[r²SCAN+rVV10] Hg2GeSe4 in I-4, No. 82: volume = 26.4 Å³/atom; vs observed: volume 25.93 Å³/atom (diffraction)
[r²SCAN+D4] C2H11P2O2N in Cm, No. 8: volume = 10.4 Å³/atom
[r2SCAN] NaZnSb in P4/nmm, No. 129: volume = 24.2 Å³/atom; vs observed: volume 24.61 Å³/atom (diffraction)
[r2SCAN] NaLi8NSe3 in Pm-3m, No. 221: volume = 15.0 Å³/atom
[r2SCAN] CN in Pnnm, No. 58: volume = 6.2 Å³/atom
[r2SCAN] CaCoO(AsO4) in P-1, No. 2: volume = 11.8 Å³/atom
[r²SCAN+rVV10] NaLuSe2 in P-3m1, No. 164: volume = 24.4 Å³/atom
[r²SCAN+rVV10] LaBi2 in Pnma, No. 62: volume = 32.2 Å³/atom
[r2SCAN] LaCoRu2B2 in Cmmm, No. 65: volume = 12.9 Å³/atom
[r²SCAN+rVV10] KMg2Zn2As3 in R-3m: volume = 23.0 Å³/atom
[r2SCAN] Na2Li3B5O10 in I-4, No. 82: volume = 7.7 Å³/atom
[HSE06] Li2NiFe3F12 in P2, No. 3: volume = 11.2 Å³/atom
[PBEsol] TiMo2C2 in R-3m, No. 166: volume = 11.2 Å³/atom
[vdW-DF3-opt2] ScOBr in Pmmn: volume = 20.1 Å³/atom; vs observed: volume 20.36 Å³/atom (293 K, diffraction)
[r2SCAN] TiCuSi2 in P4/nmm, No. 129: volume = 13.6 Å³/atom
[r²SCANh] TlAg2PS4 in I-42m, No. 121: volume = 22.8 Å³/atom